Compound & Symmetry & Case & Method & Remark & Result & experiment \\
\hline
HgZnS2 & P63mc & +0.8% uniaxial strain along [11-20] & PBEsol & - & strain energy 0.260 meV/atom; uniaxial stress (+ tensile, − compressive) 0.466 GPa & - \\
TiHfSi & P63/mmc & - & PBE & doubtful & N(E) within ~0.2 eV of E_F 0.357 states/eV per atom & - \\
La4O3S3 & P2/m & - & r2SCAN & - & theoretical lowest direct bandgap 1.548 eV & - \\
CoPt2Ni & I-4m2 & - & SevenNet-l3i5 (machine-learned potential) & without LO-TO splitting & highest-frequency Γ mode without LO–TO splitting 199 1/cm & - \\
NbW2Ta & P2/m & -1.6% biaxial strain in the (001) plane & PBE & - & theoretical bandgap 0.00 eV & - \\
zirconium titanate & Pmn21 & - & PET-OMat-S (machine-learned potential) & - & volume per atom 11.9 Å3/atom & - \\
ScIn2Al3N6 & P31m & - & LDA & doubtful: it includes the strain energy of another functional's geometry & ΔH_f -1.19 eV per atom & - \\
HfVO4 & Pc & under biaxial strain of +1.5% in the (010) plane & PBEsol & - & volume per atom 10.6 Å3/atom & - \\
YInSc2Al2N6 & C2 & +1.6% strain along [010], no Poisson relaxation & LDA & - & theoretical bandgap 1.42 eV & - \\
Li2HfMoO6 & R3 & - & PBE & - & hole effective mass (harmonic mean over directions) 1.991 m_0 & - \\
TaNbSb2O10 & Pm & under biaxial strain of +1.2% in the (001) plane & PBEsol & - & electron band mass 0.41 m_0 & - \\
orthorhombic barium titanate & - & under biaxial strain of -2.4% in the (001) plane & PBEsol & - & strain energy 17.77 meV/atom; half-trace of the in-plane stress tensor (compression negative) -9.369 GPa & - \\
Li2Sr6SbAsO12 & R-3 & - & r2SCAN+SOC & - & hole effective mass (harmonic mean over directions) 2.136 m_0 & - \\
Al2TaNbO8 & I-4 & - & LAK & doubtful: it includes the strain energy of another functional's geometry & ΔH_f -3.12 eV per atom & - \\
SrNiSi2O6 & C2/c & - & PET-OMat-S (machine-learned potential) & - & G_H 63.72 GPa; polycrystalline Young's modulus (Hill) 160.3 GPa; Poisson's ratio from the Hill-averaged bulk and shear moduli 0.258; aggregate compressional wave velocity V_P 6.828 km s⁻¹; polycrystalline transverse sound velocity 3.901 km s⁻¹; Debye temperature (elastic) 566.3 K & - \\
BaSr2Hf3O9 & P-3m1 & - & MACE-MPA-0+D3(BJ) (machine-learned potential) & - & ΔH_f -3.62 eV per atom & - \\
InBP2 & R3m & +2% biaxial strain in the (0001) plane & r2SCAN & - & theoretical lowest direct bandgap 0.286 eV & - \\
molybdenum disulfide & - & isolated sheet & PET-MAD-S 1.6 (machine-learned potential) & - & lowest optical phonon frequency at Γ (imaginary shown as negative) 257.1 1/cm & - \\
TaMoC2 & P4/mmm & - & PBE & - & K_0 327 GPa & - \\
BaTiNi2Sb2 & R3m & -2% uniaxial deformation along [0001] & PBEsol & - & unit-cell parameter a 4.282 Å; unit cell dimension c 24.64 Å; density ρ 6.951 g/cc; average nearest-neighbor distance 2.536 Å; shortest Ni nearest-neighbour distance 2.237 Å; maximum distance from Ni to its first-shell neighbors 2.609 Å & - \\
MgZnO2 & P3m1 & - & PBE & - & lowest optical phonon frequency at Γ (imaginary shown as negative) 128.5 1/cm; orientationally averaged electronic relative permittivity ε_r,∞ 3.767 & - \\
Si2CGe & P-4m2 & under biaxial strain of -2% in the (001) plane & PET-OMAD-S (machine-learned potential) & - & volume per atom 14.6 Å3/atom & - \\
Cu2HgHfS4 & I-42m & - & PBE & - & second-order elastic constant C13 57.62 GPa; second-order elastic constant C33 83.62 GPa; second-order elastic constant C44 18.90 GPa; Poisson's ratio from the Hill-averaged bulk and shear moduli 0.384; aggregate compressional wave velocity V_P 3.808 km s⁻¹; polycrystalline transverse sound velocity 1.651 km s⁻¹ & - \\
CdZnAs2S7 & C2 & lattice parameters set to CdZnV2S7 values & PBEsol & - & average nearest-neighbor distance 2.224 Å; mean bond length between the As site and its 4 nearest neighbours 2.449 Å & - \\
Co3IrSi4 & R3 & - & PBE & - & density ρ 8.589 g/cc; average nearest-neighbor distance 2.345 Å; unit-cell parameter a 6.403 Å; unit cell dimension c 7.862 Å; mean bond length between the Ir site and its 13 nearest neighbours 2.622 Å & - \\
L12 Ni3Fe & Pm-3m & +1% biaxial strain in the (001) plane & PBEsol & - & volume per atom 10.7 Å3/atom & unstrained Ni3Fe (Pm-3m): volume = 11.14 Å³/atom (diffraction) \\
Cd2CrGe2 & Imm2 & - & PBE & - & N(E) within ~0.2 eV of E_F 0.383 states/eV per atom; spin polarisation near the Fermi level 19.16 %; maximum local spin moment 3.521 μB & - \\
HfTiN2 & P4/mmm & - & LAK & - & volume per atom 10.9 Å3/atom & - \\
WC-type NbN & P-6m2 & +1% uniaxial strain along [1-100] & PBEsol & - & unit-cell parameter a 2.954 Å; unit cell dimension c 2.852 Å; density ρ 8.294 g/cc; average nearest-neighbor distance 2.216 Å; shortest N nearest-neighbour distance 2.216 Å; maximum distance from N to its first-shell neighbors 2.224 Å & unstrained NbN (P-6m2): a = 2.94, c = 2.79 Å (diffraction); unstrained NbN (phase not stated): density = 8.4 g/cm³ (298 K) \\
Pb2TiMnO6 & P4/mmm & - & LDA & - & ΔH_f -2.12 eV per atom & - \\
VSeTe & - & isolated sheet & PW91 & - & maximum local spin moment 0.931 μB & - \\
pyrochlore scandium disilicate & - & at 6 gigapascals & r2SCAN & - & electron band mass 1.77 m_0 & - \\